Calculated properties

Formula  Space group  Case  expt.  Functional  Result
ilmenite cobalt titanate  -  -  volume 10.31 Å³/atom (diffraction)  r²SCAN+U+rVV10  volume 10.3 Å³/atom
KRuO3  R-3  -  -  r2SCAN  volume 14.6 Å³/atom
thallium indium disulfide-II  R-3m, #166  -  TlInS2 (layered, C2/c): band gap 2.28 eV (fundamental absorption edge)  r²SCANh  calculated band gap 1.45 eV
pyrite-type PbO2  Pa-3  -  PbO2 (β, P42/mnm): optical gap 1.7 eV  HSE06  calculated band gap 0.00 eV
CsNaSrI₄  Imma, #74  -  -  r2SCAN  formation energy -1.71 eV/atom
CaMg3VO5  R3m  -  -  r2SCAN  volume 10.2 Å³/atom
MnCrF6  P-1  -  -  r2SCAN  net magnetic moment 0.00 μB/atom
thallium hexafluorophosphate (TlPF₆)  Pa-3, #205  -  -  an optimally tuned hybrid (PBE-based, with a spin-orbit correction)  calculated excess of the least direct gap over the band gap, by the optimally tuned hybrid 0.00 eV
Na₂Sr(OH)₂S·6H₂O  Pm, #6  -  -  r²SCAN+rVV10  density 2.09 g/cm³; energy above competing phases 47 meV/atom; cohesive energy 3.67 eV/atom
K₂PtAs₂  Cmcm, #63  -  -  PBE  net magnetic moment 0.00 μB/atom
Ta₃Ni₆C₂  I4/mmm, #139  -  -  r2SCAN  density 11.96 g/cm³; energy above competing phases 126 meV/atom; cohesive energy 6.36 eV/atom; states at Fermi level 0.62 per eV per atom
delafossite YCuO₂  R-3m, #166  -  YCuO2 (phase not stated): optical gap 3.5 eV  HSE06  calculated band gap 3.91 eV
BaP2O6  P1  -  BaP2O6 (amorphous): density 3.66 g/cm³ (melt-quenched glass)  r2SCAN  density 3.57 g/cm³; cohesive energy 5.58 eV/atom
Ti₂Nb₃Ge₃  Cmcm, #63  -  -  r2SCAN  formation energy -0.61 eV/atom
TiVCSe  P-3m1, #164  -  -  PBE  net magnetic moment 0.00 μB/atom
K₂MnCrO₄  I-4, #82  -  -  r2SCAN  formation energy -2.00 eV/atom
AuTe₂Cl  Cmcm, #63  -  volume 26.16 Å³/atom (diffraction)  r²SCAN+D4  volume 26.9 Å³/atom
TlBa₂SbTe₄  C2/m, #12  -  -  HSE06  calculated band gap 1.22 eV
RbTh₂Se₆  Immm, #71  -  -  HSEsol  calculated band gap 0.00 eV
Li₂CrCl₄  C2/c, #15  -  -  a study of an altermagnet's splitting in HSE06 (with r²SCAN+U's k-mesh correction)  mean altermagnetic splitting in HSE06 0.008 eV
Na2Mn5I12  P2/m  -  -  r²SCAN+U  formation energy -0.98 eV/atom
U2Pt2In  P4/mbm  no spin  -  r2SCAN  bulk modulus 147 GPa
Rb₂SiAs₂  Ibam, #72  -  -  PBE  volume 33.5 Å³/atom
Ta₂Os₅CuB₂  P4/mbm, #127  -  -  PBE  bulk modulus 303 GPa
La₂CrO₆  I-42m, #121  -  -  PBE  formation energy -2.80 eV/atom
Mg₂TcO₄  Imm2, #44  -  -  r2SCAN  volume 10.9 Å³/atom
YHf₂N₂  P-3m1, #164  -  -  r2SCAN  density 10.39 g/cm³; cohesive energy 6.77 eV/atom; states at Fermi level 0.529 per eV per atom
KCr5Te8  C2/m  -  -  r2SCAN  largest atomic moment 3.23 μB; magnetisation 0.45 T; size of the spin polarisation at Fermi level 99 %; lead of parallel spins over the best other order 13 meV per magnetic atom
CsK₂As₇  P2₁, #4  -  -  r2SCAN  volume 35.4 Å³/atom
LiRhSe2  R3m  -  -  PBEsol  net magnetic moment 0.00 μB/atom
chromium titanium aluminum carbide (TiCr₂AlC₂)  P6₃/mmc, #194  -  -  r2SCAN  volume 11.1 Å³/atom
TaB2  P63/mmc  -  TaB2 (P6/mmm): volume 8.93 Å³/atom (diffraction)  PBE  volume 9.8 Å³/atom